Calculated properties

compound, symmetry, case, theory, volume per atom [Å³ per atom], lab value
LaV₂B₂, I4/mmm, -, r2SCAN, 15.5, -
Pb₃SnHg₂Te₆, Cmmm, -, PBEsol, 30.8, -
Ta₃NbSn₂Se₁₂, P1, -, PBEsol, 24.6, -
Nb₈Ru, I4/mmm, -0.5% uniaxial deformation along [100], r2SCAN, 17.3, -
Ag₄Al₅, P-1, -, PBEsol, 16.2, -
YAu₂Cu₃O₆, C2/m, -, MACE-MPA-0 (machine-learned potential), 15.3, -
Cd2Be4Se3Te3, P3m1, -, r2SCAN, 23.7, -
Zr₃Ti₃CoSeS, P-6, -, PBEsol, 16.2, -
rock-salt InN, Fm-3m, -, HSE06, 12.5, InN (P63mc): volume = 15.39 Å³/atom (diffraction)
Pb₃CdSnTe₅, R3m, -, PET-OMAD-S (machine-learned potential), 31.6, -
HfTiNbN3, P3m1, -, PBEsol, 10.4, -
ordered Hf₀.₁₂₅Ti₀.₈₇₅O₂, P1, +2% uniaxial deformation along [001], PET-MAD-S 1.6 (machine-learned potential), 11.1, -